Calculated properties

DFT-PBEsol gives HfMoSi (Pnma, #62) an average volume per atom of 16 Å³ per atom.
DFT-PBEsol gives Ag5NiSn2 (Pm, #6) a density of 10.11 g/cm3, an average nearest-neighbor distance of 2.804 angstrom, a lattice constant a of 5.009 angstrom, a cell parameter along the b axis of 4.626 angstrom, a lattice parameter c of 5.925 angstrom and a β (conventional cell) of 90.79 °.
DFT-PBEsol predicts that Si4C (Cm) (+1% biaxial strain in the (0001) plane) has a calculated band-gap energy of 0.0 eV. As measured, Si0.8C0.2 (alloy, amorphous) has a band gap of 2.0 eV (film, plasma-deposited from SiH4 and C2H4).
DFT (LDA) gives vacancy-ordered double perovskite K2PtBr6 (Fm-3m) an average volume per atom of 28 Å³ per atom. In experiments on it, the volume is 30.80 Å³/atom (diffraction).
SCAN predicts that AlBP2 (P3m1, #156) has an effective mass of electrons of 0.42 m_0.
PBE+D3 gives SrCuSb (F-43m, #216) a formation energy from the elements of -0.5 eV atom⁻¹.
EAM (force field) gives Fe2PtPd3Ni2 (Amm2) (remark: without LO-TO splitting) a highest phonon wavenumber at q = 0 (without LO–TO splitting) of 248 cm^-1.
DFT (LDA) predicts that AuCu3-type ScIn3 (remark: doubtful) has an average Fermi velocity of 5.801 10⁵ m/s.
DFT-PBE gives HfZr3O8 (Cmmm, #65) an average volume per atom of 13 Å³ per atom.
DFT-PBEsol gives tetragonal SnTiO3 a static ε_r of 67.
DFT-PBEsol gives InGa4PSb4 (R3m, #160) (biaxially strained by +1% in the (10-10) plane) a lattice parameter c of 53.27 angstrom, a density of 5.339 g/cm3, an average nearest-neighbor distance of 2.610 angstrom, a distance from indium to the closest atom in its first coordination shell of 2.551 angstrom, a maximum first-shell bond length around indium of 2.747 angstrom and an out-of-plane strain normal to (10-10) of -0.720 %.
rev-vdW-DF2 gives Hf2SSe3 (Cm, #8) a harmonic mean of the directional hole effective masses of 0.260 m_0.